Simulation summary

When InScBiI (P-6m2) is calculated with rev-vdW-DF2, the cell volume per atom is 33 Å³/atom. When PdCu4Al4Sn (Cm) ((001)-plane biaxial strain: +0.5%) is calculated with PET-OMat-S (machine-learned potential), the cell volume per atom is 15 Å³/atom. When ordered Cd0.5Zn0.5SnO2 (Pmm2) (under 6 GPa pressure) is calculated with PBE+D3(BJ), the cell volume per atom is 15 Å³/atom. We ran PBEsol on Cs4HfSnCl12 (R-3m) and found that its cell volume per atom is 31 Å³/atom. When CuGaO2 (R-3m) is measured, the volume is 11.32 Å³/atom (diffraction). We ran r²SCAN+rVV10 on copper gallium oxide (CuGaO2) (P4mm) and found that its cell volume per atom is 12 Å³/atom. When ordered AlP0.5As0.5 (R-3m) ((0001)-plane biaxial strain: +2%) is calculated with MACE-MPA-0 (machine-learned potential), the cell volume per atom is 18 Å³/atom. When ordered Ga0.5Al0.5N (P3m1) is calculated with PBE, the cell volume per atom is 11 Å³/atom. Measurements on unstrained Li2MnO3 (C2/m) find a volume of 8.24 Å³/atom (diffraction). When layered Li2MnO3 (C2/m) (+1.5% biaxial strain in the (001) plane) is calculated with MACE-MPA-0 (machine-learned potential), the cell volume per atom is 9 Å³/atom. When ordered YSc0.5In0.5N2 (R3m) ((11-20)-plane biaxial strain: +0.5%) is calculated with PBE, the cell volume per atom is 14 Å³/atom. We ran PBE on sodium ferrate (Na2FeO4) (Cmcm) ((001)-plane biaxial strain: -0.8%) and found that its cell volume per atom is 14 Å³/atom. We ran PET-OMAD-S (machine-learned potential) on RuCoAl2 (P21) ((100)-plane biaxial strain: +1.5%) and found that its cell volume per atom is 13 Å³/atom. We ran MACE-MPA-0 (machine-learned potential) on PtNiGa2 (P4/mmm) (remark: doubtful: it relaxed to a cell whose proportions differ from the given one's by over 8%) and found that its cell volume per atom is 14 Å³/atom.